Computed values

DFT (PBE) gives sulvanite-type Cu₃NbS₄ a static permittivity of 6.6. DFT (PBE) predicts that a neutral Ti self-interstitial (Tiᵢ) in Hf₃TiS₈ (P2/m) (24-atom supercell, elemental reference states) (remark: doubtful: it includes the strain energy of another functional's geometry) has a defect formation energy of -2.02 eV. DFT (PBEsol) gives neutral antisite Li on the Mg sublattice (Li_Mg) in half-Heusler LiMgBi (F4̄3m) (24-atom supercell) a mean outward shift of the defect site's first shell of neighbours of -0.043 Å and a largest shift of a host atom of 0.048 Å. rev-vdW-DF2 predicts that a Br-for-Se substitution (Br_Se) (site 2 of 4) in Nb₂WMoSe₈ (Pmm2) (1 in every 16 substituted) has a density of states within about 0.4 eV of the Fermi level of 0.332 states/eV per atom. PBE+D3 predicts that Sb substituting for Sn in SnMgO2 (P21/m) (1 in 8) (remark: doubtful: the moment doesn't fit the electron count, so bands are partly filled on this k-mesh) has a net spin moment of the cell of 0.555 μB and a largest spin moment on one atom of 0.036 μB. DFT (PBEsol) predicts that a neutral Si vacancy (next to 3 Ge and 1 Si) in GeSi3 (R3m) (28-atom cell) has a mean outward shift of the defect site's first shell of neighbours of -0.305 Å and a largest shift of a host atom of 0.370 Å. PBE+D3(BJ) gives CdCl2-type NiI₂ (R3̄m) (remark: not the ground state) a largest spin moment on one atom of 1.224 μB. Experimentally, NiI2 (R-3m) has an ordered moment of 1.6 μB (for Ni, 4.2 K, neutron diffraction). DFT (PBEsol) predicts that a neutral La-site vacancy (V_La) in A-type La₂O₃ (30-atom host supercell, La-rich regime) has a defect formation energy of 12.65 eV. RPBE gives the (110) β-CoAl surface (22.2 Å thick film) a density of states within about 0.2 eV of the Fermi level of 0.483 states/eV per atom. MACE-MPA-0 (machine-learned potential) gives a neutral O-site vacancy (V_O) (site 1 of 5) in Y₂HfSiO₇ (Cm) (33-atom supercell, elemental reference states) a defect formation energy of 6.54 eV. DFT (PBEsol) gives BaAl₂Te₄ (I422) a volume of 34.0 Å³ per atom. As measured, BaAl2Te4 (P4/nbm) has a volume of 34.77 Å³/atom (diffraction). DFT (PBE) gives the (010) monoclinic Ba₂BiTaO₆ surface (9.1 Å thick film) an ionization potential of 4.50 eV.